Calculated properties

hybrid DFT (HSE06) predicts that scheelite-type lutetium orthovanadate (#88) has a calculated E$_{gap}$ of 4.17 eV. When LuVO4 (I41/amd) is measured, the band gap is 3.79 eV (normal-incidence reflectance maximum).
hybrid DFT (HSE06) gives Cs2NaScH6 (Fm-3m) a calculated E$_{gap}$ of 4.18 eV.
hybrid DFT (HSE06) predicts that orthorhombic lead iodide (#62) has a calculated E$_{gap}$ of 2.96 eV. Measurements on PbI2 (2H, P-3m1) find a band gap of 2.55 eV (single crystal, 4.5 K, extrapolated from n = 2, 3 exciton lines, E perpendicular to c, exciton series limit).
HSE06+D3 gives tetragonal Na$_{6}$OSe$_{2}$ (#139) a calculated E$_{gap}$ of 2.84 eV.
rev-vdW-DF2 predicts that rhombohedral SnAs$_{4}$ (#166) has a calculated E$_{gap}$ of 0.00 eV.
hybrid DFT (HSE06) predicts that monoclinic Bi$_{2}$CdSe$_{3}$Br$_{2}$ (#12) has a calculated E$_{gap}$ of 1.60 eV.
hybrid DFT (HSE06) predicts that trigonal HfSeS (#156) has a calculated E$_{gap}$ of 1.32 eV.
GW (G0W0@r2SCAN) gives tetragonal vanadyl arsenate (#85) a calculated E$_{gap}$ of 4.10 eV.
DFT (r2SCAN) gives monoclinic CsAg$_{3}$S$_{2}$ (#12) a calculated E$_{gap}$ of 0.75 eV.
hybrid DFT (HSE06) gives trigonal Ge$_{7}$Si$_{5}$ (#157) a calculated E$_{gap}$ of 0.79 eV.
hybrid DFT (HSE06) predicts that rhombohedral BaCaNCl (#160) has a calculated E$_{gap}$ of 2.65 eV.
hybrid DFT (HSE06) predicts that rhombohedral GeAsTe$_{3}$ (#148) has a calculated E$_{gap}$ of 0.67 eV.
hybrid DFT (HSE06) predicts that orthorhombic Cs$_{2}$VOF$_{5}$ (#44) has a calculated E$_{gap}$ of 4.96 eV.
hybrid DFT (HSE06) gives hexagonal potassium hexafluorogermanate (#186) a calculated E$_{gap}$ of 8.79 eV.
DFT (r2SCAN) predicts that spinel CdRh$_{2}$O$_{4}$ has a calculated E$_{gap}$ of 1.26 eV.
r2SCAN+D4 gives AcHO (R-3m) a calculated E$_{gap}$ of 3.67 eV.